| Compound | Space group | Case | Functional | Remark | Result | experiment |
|---|---|---|---|---|---|---|
| SnSb | Pmna | 2 + 2 superlattice | r²SCAN | - | cell volume per atom 28.4 Å^3/atom | SnSb (Fm-3m): volume = 28.79 Å³/atom (diffraction) |
| CoMnNi₂ | P4/mmm | - | PBEsol+SOC | - | net spin moment 1.11 μB per atom | - |
| TiNi2Pt2 | P2/m | 1 + 1 superlattice | r2SCAN+rVV10 | - | net spin moment 0.30 μB per atom | - |
| KGdSeS | P2/m | - | MACE-MPA-0 (machine-learned potential) | - | E_f -1.83 eV per atom | - |
| BaBrHO | P6₃mc | - | GGA-PBEsol | - | me* 0.36 m_e | - |
| AsPSiZn | P4̄ | 2/2 superlattice | HSE | - | D_calc 4.082 g/cm³; ⟨dNN⟩ 2.326 Å; a-axis length 5.510 Å; unit cell dimension c 10.69 Å; average distance between P and its 4 nearest neighbours 2.332 Å; average distance between As and its 4 nearest neighbours 2.396 Å | - |
| hafnium indium carbide (Hf₂InC) | R3̄m | - | HSE | - | cell volume per atom 17.6 Å^3/atom | - |
| sodium germanate (Na₂GeO₃) | Cmc2₁ | - | GGA-PBEsol | - | theoretical Eg 3.09 eV | - |
| CrFeIr₆ | P4/mmm | 1/1 superlattice | LDA | doubtful | E_f -0.12 eV per atom | - |
| CoRu₂Sb | P4/mmm | - | LDA | not the ground state | near-Fermi-level density of states (DOS, window half-width ≈ 0.4 eV) 1.419 states/eV per atom; spin polarization ratio near the Fermi energy -33.33 %; largest atomic spin magnetic moment 0.978 μ_B | - |
| AgCuO₃ | P2 | 2/2 superlattice | MACE-MPA-0+D3(BJ) (machine-learned potential) | - | incompressibility 84 GPa | - |
| Pt₂Sc₃ | P3̄m1 | - | PET-MAD-S 1.6 (machine-learned potential) | - | cell volume per atom 20.3 Å^3/atom | - |
| NiPtTi₄ | P4/nmm | 2/2 superlattice | GGA-PBEsol | - | near-Fermi-level density of states (DOS, window half-width ≈ 0.4 eV) 0.815 states/eV per atom; isotropic shear modulus μ (Hill approximation) 68.88 GPa; VRH Young's modulus 181.2 GPa; Poisson's ratio (Voigt–Reuss–Hill average) 0.316; vL (polycrystal) 5.554 km s⁻¹; polycrystalline transverse sound velocity 2.882 km s⁻¹ | - |
| AgCuAlGaSe2Te2 | P2 | 2 + 2 superlattice | r²SCAN | - | harmonic average of the effective mass of holes over crystal directions 0.289 m_e | - |
| chalcopyrite magnesium silicon arsenide | - | - | HSE | - | D_calc 3.600 g/cm³; ⟨dNN⟩ 2.421 Å; a-axis length 5.909 Å; unit cell dimension c 10.69 Å; average distance between As and its 4 nearest neighbours 2.486 Å | a = 5.908, c = 10.6 Å |
| HfZrCSe | P-6m2 | - | PET-OMAD-S (machine-learned potential) | - | E_f -1.30 eV per atom | - |